Computed values

With PET-MAD-S 1.6 (machine-learned potential), we obtain for L12 PtCu3 (+1% (110) biaxial strain) a mean atomic volume of 12.7 Å3/atom.
With PET-MAD-S 1.6 (machine-learned potential), we obtain for Zr4NbCN4 (R3m) (+2.4% biaxial strain in the (0001) plane) a mean atomic volume of 12.4 Å3/atom.
Experiment gives BaMoO4 (I41/a) a volume of 16.67 Å³/atom (298 K, diffraction). Calculations on BaMoO4 (I41/amd) with HSE06 yield a mean atomic volume of 19.1 Å3/atom.
With PBEsol, we obtain for Cs2Rb2TeSe (Aem2, #39) (remark: doubtful: it relaxed to a cell whose proportions differ from the given one's by over 8%) a mean atomic volume of 48.7 Å3/atom.
With r2SCAN, we obtain for CaCu3O4 (Cmmm, #65) (-1.5% [010] uniaxial strain) a mean atomic volume of 11.9 Å3/atom.
Calculations on Mo3Al2C (P4132, #213) (-0.8% [111] uniaxial strain) with PET-MAD-S 1.6 (machine-learned potential) yield a mean atomic volume of 13.3 Å3/atom.
With EAM (force field), we obtain for TiFe3Al2 (P4/mmm) a mean atomic volume of 13.8 Å3/atom.
Calculations on Sc2TiCu (P4/mmm, #123) with r2SCAN yield a mean atomic volume of 18.9 Å3/atom.
Calculations on Ti5MoCo4 (P4/mmm, #123) with PBEsol yield a mean atomic volume of 13.1 Å3/atom.
Calculations on CoAg3 (Pm-3m, #221) with PET-OMat-S (machine-learned potential) yield a mean atomic volume of 16.4 Å3/atom.
Calculations on UCu2P2 (P-3m1, #164) (+2.25% (10-10) biaxial strain) with SevenNet-l3i5 (machine-learned potential) yield a mean atomic volume of 17.0 Å3/atom.
In experiments on SnS (Fm-3m), the volume is 24.39 Å³/atom (diffraction). Calculations on rock-salt stannous sulfide (Fm-3m, #225) with LDA yield a mean atomic volume of 23.0 Å3/atom.
Calculations on Cu2CdSnTe4 (I-42m, #121) with PBEsol (remark: doubtful: it relaxed to a cell whose proportions differ from the given one's by over 8%) yield a mean atomic volume of 29.4 Å3/atom.
Calculations on PbHg2S2Se (Cmc21, #36) with HSE06 yield a mean atomic volume of 29.9 Å3/atom.
With PET-OMat-S+D3(BJ) (machine-learned potential), we obtain for Sc2CI2 (P-3m1, #164) (-0.5% (0001) biaxial strain) a mean atomic volume of 22.4 Å3/atom.
With r2SCAN, we obtain for Y2Ag2ZrTiS8 (C2/m, #12) a mean atomic volume of 22.8 Å3/atom.
With PET-OMat-S (machine-learned potential), we obtain for filled skutterudite CaFe4Sb12 a mean atomic volume of 22.8 Å3/atom.
With r2SCAN, we obtain for YSc2In2N5 (I4/mmm) a mean atomic volume of 12.7 Å3/atom.
Calculations on Y2SbTe (Fd-3m) with PET-MAD-S 1.6 (machine-learned potential) yield a mean atomic volume of 29.6 Å3/atom.
Calculations on Mn2Fe2PdPt5Ni6 (Fmm2, #42) with PBEsol yield a mean atomic volume of 12.6 Å3/atom.
Calculations on AgLi2PSe4 (I-42m, #121) with WC yield a mean atomic volume of 22.8 Å3/atom.
Calculations on Pd8Sn3Pb (Pm, #6) (-1% [100] uniaxial strain) with PET-OMat-S (machine-learned potential) yield a mean atomic volume of 17.6 Å3/atom.
Calculations on Y2PtPd3 (R-3m, #166) with r2SCAN yield a mean atomic volume of 18.6 Å3/atom.
With r2SCAN, we obtain for Ba2MgMoO6 (P4/mmm, #123) (P4/mmm-ordered, unlike-pair fraction 33%) a mean atomic volume of 13.5 Å3/atom.